When CoCu₃Ni₂ (space group Pmmm, orthorhombic) is calculated with DFT-PBEsol, the theoretical bandgap is 0.00 eV. We ran DFT-PBEsol on C₇GeSi₆Sn₂ (space group P3m1, trigonal) and found that its average DOS within approximately ±0.4 eV of the Fermi level is 0.116 states/eV per atom. We ran DFT-PBE on Bi substituting for V in V2H (space group C2/m) (1 in 24) and found that its ΔE_sub is 1.32 eV. When BaCuO₃Sr (space group C2/m, monoclinic) is calculated with DFT-PBE, the B0 is 87 GPa. We ran PBE0@PBE on a (110) film of InSb (about 9 Å thick) and found that its theoretical smallest direct gap is 2.063 eV. We ran DFT-PBE on the (11-20) surface of Cd2STe (space group R3m) (4.4 Å film) and found that its ionization energy is 5.70 eV. We ran DFT-PBE on a film, in (001) orientation, of MnS (roughly 12 angstroms thick) (remark: not the ground state) and found that its theoretical bandgap is 0.00 eV. We ran DFT-PBE on S₂Sn (space group Fd3̄m, cubic) and found that its B0 is 38 GPa. As measured, S2Sn (berndtite, P-3m1) has a bulk modulus of 29 GPa (single crystal, isothermal, linear P-V fit to 5 GPa, static compression). We ran DFT-PBE on a neutral Ge antisite on the Si site (site 5 of 7) in CGe₂Si₇ (space group Cm, monoclinic) (30-atom host supercell) and found that its average DOS within approximately ±0.4 eV of the Fermi level is 0.060 states/eV per atom. When ordered Ta₀.₅Nb₀.₅Te₄ (space group P422, tetragonal) is calculated with DFT-PBE, the E_f is -0.29 eV/atom. When Hf2Pd (space group I4/mmm) is calculated with DFT-PBEsol, the E_f is -0.53 eV/atom. We ran DFT-r2SCAN on CsKAgSbCl6 (space group F-43m) (remark: doubtful: it includes the strain energy of another functional's geometry) and found that its E_mix (ref. Cs₂AgSbCl₆ and K₂AgSbCl₆, both Fm3̄m) is 0.765 meV per atom. We ran PET-OMat-S (machine-learned potential) on the (100) face of AgFSSr (space group P4/nmm, tetragonal) (t_film = 8.1 Å) and found that its specific surface energy is 0.64 J m-2. We ran revPBE on B2 AlRu and found that its theoretical bandgap is 0.00 eV. In experiments on it, the band gap is 0 eV (metallic, no gap). When MoSe₄Zr (space group Cm, monoclinic) is calculated with PBE+D3(BJ), the mean interlayer distance is 6.184 Å. We ran DFT-PBEsol on MoRu₃Si₄ (space group P6̄m2, hexagonal) and found that its E_f is -0.52 eV/atom.